DFT results

crystal  space group  system  lab value  method  remark  mean atomic volume [A^3/atom]
Al2NP  P-3m1  -  -  LDA  -  11.4
TiSiO4  P2  +1.5% uniaxial strain along [001]  -  rigid-ion Morse (force field)  -  15.7
Zn5SSe4  R3m  +1% biaxial strain in the (0001) plane  -  Stillinger-Weber (force field)  -  22.5
WReS2Se2  P-6m2  -  -  rev-vdW-DF2  -  19.5
Fe4STe3  Amm2  -  -  LDA  -  19.4
gallium aluminum phosphide Ga3Al2P5  R3m  -  -  GFN1-xTB (tight binding)  -  22.0
CaZrO2I2  P4mm  at 0.5 GPa  -  MACE-MPA-0+D3(BJ) (machine-learned potential)  -  21.7
lead hafnium niobium oxide Pb3HfNb2O9  Cmmm  -3% biaxial strain in the (001) plane  -  MACE-MPA-0 (machine-learned potential)  -  13.6
GeSiO4  Cmmm  +2% biaxial strain in the (001) plane  -  PBEsol  -  8.9
scandium gallium nitride ScGaN2  P-3m1  -  -  PBEsol  -  10.3
Sn2SiGe3  P3m1  -  -  LDA  -  25.4
lead silicide PbSi5  P3m1  -2.4% uniaxial strain along [0001]  -  PBEsol  -  22.4
AlB3N4  Imm2  at 1.5 GPa  -  GFN1-xTB (tight binding)  doubtful: it relaxed to a cell whose proportions differ from the given one's by over 8%  10.5
H2HfMoO6  R-3  -  -  PET-MAD-S 1.6 (machine-learned potential)  -  9.0
cadmium cobalt oxide CdCoO2  P-4m2  +1% uniaxial strain along [110]  -  MACE-MPA-0 (machine-learned potential)  -  14.4
scandium bismuth ruthenium oxide Sc2BiRuO6  R3  -  -  PBEsol  -  12.1
magnesium zinc oxide Mg3ZnO4  R-3m  +0.5% uniaxial strain along [11-20]  -  r2SCAN  -  9.4
cubic perovskite TlCaF3  -  -  -  LDA  -  16.4
SnZrSSe3  Pm  -  -  r²SCAN+D3(BJ)  -  25.5
Pt-Ru compound PtRu3  R-3m  -3% uniaxial strain along [1-100]  -  MACE-MPA-0 (machine-learned potential)  -  14.2
tantalum niobium molybdenum phosphide TaNbMoP3  P-6  -  -  PBEsol  -  15.1
W-Mo-Ir-Pt compound WMoIrPt  Pmm2  -2% uniaxial strain along [001]  -  r2SCAN  -  14.9
BaFCl  F-43m  at 8 GPa  BaFCl (P4/nmm) at ambient pressure: volume 23.25 Å³/atom (diffraction)  PET-MAD-S 1.6 (machine-learned potential)  -  23.4
Sn2PtSe6  P-3m1  -1.2% uniaxial strain along [11-20]  -  PET-MAD-S 1.6+D3(BJ) (machine-learned potential)  -  24.2